Simulation summary

AgGaMnO$_4$ (No. 63); PBE+U; a-axis lattice constant: 5.747 Å; b: 8.620 Å; lattice parameter c: 6.879 Å
delta-dinickel silicide, -0.5% uniaxial strain along [001]; PBEsol; a-axis lattice constant: 4.925 Å; b: 3.705 Å; lattice parameter c: 6.973 Å; density: 7.593 g cm⁻³; average nearest-neighbor distance ⟨d$_{NN}$⟩: 2.298 Å; smallest first-neighbour distance of nickel: 2.285 Å; vs measured: Ni2Si (Pnma): a = 5.001, b = 3.727, c = 7.054 Å (powder, Guinier X-ray diffraction, on the paper's own axes); unstrained Ni2Si (orthorhombic, Pnma): density 7.4 g/cm³ (298 K)
Pt$_2$CoIrSi$_4$ (No. 6); r²SCAN; electronic density of states near the Fermi level (within about 0.2 eV): 0.170 states/eV per atom
strontium stannate (No. 63); r²SCAN; density: 6.346 g cm⁻³; average nearest-neighbor distance ⟨d$_{NN}$⟩: 2.173 Å; a-axis lattice constant: 3.194 Å; b: 10.80 Å; lattice parameter c: 7.719 Å; minimum pair distance r$_{min}$ around Sn sites: 2.058 Å; vs measured: SrSnO3 (perovskite, Pnma): density 6.434 g/cm³ (from unit-cell volume)
KInH$_2$S$_2$ (No. 6); PBEsol; formation enthalpy: -0.45 eV/atom
SiSn (No. 164); PBEsol; a-axis lattice constant: 4.150 Å; lattice parameter c: 7.090 Å; density: 4.611 g cm⁻³; average nearest-neighbor distance ⟨d$_{NN}$⟩: 2.533 Å; minimum pair distance r$_{min}$ around Sn sites: 2.590 Å
alpha-Zr (P63/mmc), at 2 GPa; PBEsol; ρλ product along [001]: 9.175 10⁻¹⁶ Ω m²
PbTiO3 (P4mm); LDA; minimum optical phonon frequency ω$_{min}$ at the Γ point (imaginary modes negative): 73.49 cm-1; direction-averaged optical dielectric constant: 7.615; direction-averaged n(0): 2.760; vs measured: electronic permittivity 6.25, refractive index 2.75 (tetragonal, at 589 nm)
cubic ReO3 (Pm-3m); PBE; minimum optical phonon frequency ω$_{min}$ at the Γ point (imaginary modes negative): 348.6 cm-1
hcp Ir (P63/mmc), +3% biaxial strain in the (11-20) plane; PBEsol; electronic density of states near the Fermi level (within about 0.2 eV): 1.318 states/eV per atom
CdZn$_3$O$_4$ (No. 8), P1 order with 46% unlike pairs; HSE06@PBE; computed E$_{gap}$: 2.02 eV; vs measured: CdZn3O4 (alloy, P63mc): band gap 2.46 eV (film, near-band-edge luminescence)
Hf$_2$GeSiO$_8$ (No. 82), -2% biaxial strain in the (100) plane; PBE; volume: 10.0 A^3/atom
rock-salt ZrC (Fm-3m); PBE; elastic stiffness coefficient c$_{44}$: 156.8 GPa; Poisson's ratio (Hill): 0.209; aggregate compressional wave velocity V$_P$: 8.266 km/s; speed of sound (shear waves, polycrystal): 5.015 km/s; elastic-constant Debye temperature T$_D$: 702.0 K; vs measured: C44 159.3 GPa (rock salt, single crystal), Poisson's ratio 0.196 (cubic, 293 K, polycrystal average from single-crystal data), longitudinal speed of sound 8.24 km/s (298 K), Debye temperature 649 K (calorimetric, per gram-atom basis, average or preferred value, low-temperature heat capacity)
TaV3O8 (Amm2); HSEsol; maximum local spin moment: 1.653 Bohr magnetons
Sn$_2$ZrTiO$_6$ (No. 99); revTPSS; harmonic mean of the directional hole effective masses: 0.456 m_0
CdMgSSe (No. 156); GW (G₀W₀@PBE); computed E$_{gap}$: 2.24 eV